Compound, Space group, System, Functional, Remark, Result, expt.
Sc2NaAgTe4, Ima2, -, DFT-HSE06, -, ρ_calc 5.474 g/cc; average nearest-neighbor distance 2.854 Å; a-axis length 10.04 Å; unit-cell parameter b 10.33 Å; c lattice constant 8.550 Å; ⟨d⟩ from the Na site to its 4 NNs 2.970 Å, -
Al2TaNbO8, Pnc2, at 12 GPa, MACE-MPA-0 (machine-learned potential), -, average volume per atom 9.9 A^3/atom, -
C5H6N2O4, P-1, +2% isotropic strain within the (010) plane, HSE06+D3, -, maximum first-shell bond length around oxygen 1.261 Å, -
O4 Sn1 W1, Pnna, -, DFT-PBEsol, -, average volume per atom 13.6 A^3/atom, volume 13.65 Å³/atom (diffraction)
Cu1 O8 S2 Zn1, C2/m, +0.75% isotropic strain within the (001) plane, DFT-HSE06, -, maximum first-shell bond length around oxygen 1.486 Å; out-of-plane strain ε_⊥ for the (001) orientation -0.572 %, -
Cd3 Ce1 La1 Pb3, P-4m2, -2.4% isotropic strain within the (100) plane, rev-vdW-DF2, -, "near-Fermi-level density of states (DOS, window half-width ≈ 0.2 eV) 1.246 states/eV per atom", -
Al2 Cr1 Ge2 Nb3, P3m1, -, DFT-PBEsol, not the ground state, average volume per atom 15.9 A^3/atom, -
Lu1 Sc1 Si1, I4/mmm, -, DFT-r2SCAN, -, calculated energy gap 0.00 eV, -
HfTiO4, P212121, -, DFT-HSE06, -, calculated minimum direct energy gap 4.240 eV, -
Ag7Al, Pmmm, -, DFT-PBEsol, -, average volume per atom 16.5 A^3/atom, -
Ag1 Pd15 Sn4, P4/mmm, -, DFT-PBEsol, -, calculated energy gap 0.00 eV, -
Eu3 Mg1 Pt4, P4/mmm, -, DFT-PBEsol, -, spin polarization near E_F 92.45 %; largest on-site spin moment 6.652 μ_B, -
Cs1 Te4 Tl1 Y2, P-6m2, -, WC, -, heat of formation -1.29 eV per atom, -
Pb1 Pt1 Zr1, F-43m, -, DFT (LDA), -, m_e* 0.77 mₑ, -
Al5 As2 B2 P5, Imm2, -, MACE-MPA-0 (machine-learned potential), -, bulk elastic modulus 92 GPa, -
C2HgN2, I-42d, +3% shear strain between [110] and [001], optB88-vdW, -, m_h* (harmonic average over directions) 2.157 mₑ, -
At2 Cd1, P63mc, -, GAM, -, calculated energy gap 1.33 eV, -
Ge2 La4 S1 Se1, Cmmm, -, DFT-PBEsol, -, lowest optical-branch frequency at the BZ center (negative for an imaginary mode) 76.88 cm^-1, -
Cd2 Hg1 Mg1 S1 Te3, Pm, -, PET-OMat-S (machine-learned potential), without LO-TO splitting, highest optical phonon frequency at Γ 300 cm^-1, -
Cd1 Hg1 Mg4 Te6, P1, -, DFT-HSE06, -, ρ_calc 4.756 g/cc; average nearest-neighbor distance 2.802 Å; a-axis length 7.949 Å; unit-cell parameter b 7.949 Å; c lattice constant 7.961 Å; ⟨d⟩ from the Te site to its 4 NNs 2.812 Å, -
NiCrSb2, P63/mmc, -, DFT-r2SCAN, not the ground state, "near-Fermi-level density of states (DOS, window half-width ≈ 0.2 eV) 0.553 states/eV per atom; spin polarization near E_F 9.19 %; Voigt–Reuss–Hill shear modulus 33.67 GPa; modulus of elasticity (Hill average) 87.06 GPa; C11 104.7 GPa; C12 43.68 GPa", -
lacunar spinel V4GaS8, F-43m, -0.75% isotropic strain within the (001) plane, DFT-r2SCAN, -, average volume per atom 17.0 A^3/atom, unstrained V4GaS8 (F-43m): volume 17.34 Å³/atom (diffraction)
LiNb13O33, C2/m, -, BEEF-vdW, -, m_e* 0.87 mₑ, -
Ge1 Sn1 Sr2 Zn2, P-6m2, -, DFT-HSE06, without LO-TO splitting, highest optical phonon frequency at Γ 214 cm^-1, -
Al5 As5 In1 Sb1, Cm, in the InAl5P5Sb lattice, DFT-HSE06, -, calculated minimum direct energy gap 1.653 eV, -
Ge1 S4 Se6 Sn4, P3m1, -, DFT (LDA), doubtful: it includes the strain energy of another functional's geometry, heat of formation -0.34 eV per atom, -
Au1 Pt2 Sn4, R-3m, -, PET-OMat-S (machine-learned potential), -, "C44 21.27 GPa; VRH Poisson's ratio 0.379; speed of sound (longitudinal, polycrystalline) 3.336 km/s; transverse wave speed c_T in a polycrystalline solid 1.473 km/s; θ_D from the mean sound velocity 174.4 K", -
Cr1 N1 V2 Zn1, P4/mmm, in the CrFe2ZnN lattice, DFT-PBEsol, -, "near-Fermi-level density of states (DOS, window half-width ≈ 0.2 eV) 1.230 states/eV per atom; Voigt–Reuss–Hill shear modulus 85.13 GPa; modulus of elasticity (Hill average) 235.8 GPa; C11 564.8 GPa; C12 315.8 GPa; C13 221.4 GPa", -
Ag1 Gd1 O1 S1, P4/nmm, -, DFT-r2SCAN, -, m_h* (harmonic average over directions) 0.625 mₑ; Voigt–Reuss–Hill shear modulus 38.12 GPa; modulus of elasticity (Hill average) 99.72 GPa; C11 168.8 GPa; C12 67.80 GPa; C13 54.32 GPa, -
Cd2SeTe, R3m, on the lattice of Hg2SeTe, DFT-PBEsol, -, Voigt–Reuss–Hill shear modulus 14.63 GPa; modulus of elasticity (Hill average) 39.32 GPa; C11 65.40 GPa; C12 31.96 GPa; C13 28.03 GPa; C33 69.86 GPa, -
Hg5SSeTe3, R3m, -, PET-OMAD-S (machine-learned potential), -, average volume per atom 31.6 A^3/atom, -
Ag1 Pd5, C2/m, -1% isotropic strain within the (001) plane, r2SCAN+D3(BJ)-ATM, -, average volume per atom 15.0 A^3/atom, -